Zn2TiO4 (dizinc titanate) (P-3m1, #164)
functional: rigid-ion Morse (force field)
lowest optical phonon frequency at Γ (imaginary shown as negative): -69.67 cm^-1

antiperovskite Mn3ZnN (Pm-3m)
functional: HSE06
magnetization M: 2.29 Bohr magnetons per atom

full-Heusler AlFe2Nb, +2% biaxial strain parallel to (110)
functional: vdW-DF
strain energy: 12.03 meV per atom
average in-plane stress (tensile positive): 6.925 GPa

Au4Hf (I4/m, #87)
functional: HSE06
calculated band gap: 0.00 eV

CaReF6 (R-3)
functional: HSEsol
calculated band gap: 3.87 eV

AuLaOS (Cmme, #67)
functional: PBEsol
conduction-band effective mass: 0.30 m0

delafossite CoO2Pd, at a pressure of 5 GPa
functional: PBEsol
intrinsic resistivity at 300 K: 3.8 μΩ·cm
measured: CoO2Pd (R-3m) at ambient pressure: resistivity = 1070 μΩ cm (single crystal, along c, 300 K)

Hg3ZnS4 (P-43m)
functional: rSCAN
remark: doubtful: it includes the strain energy of another functional's geometry
E_f: -0.39 eV/atom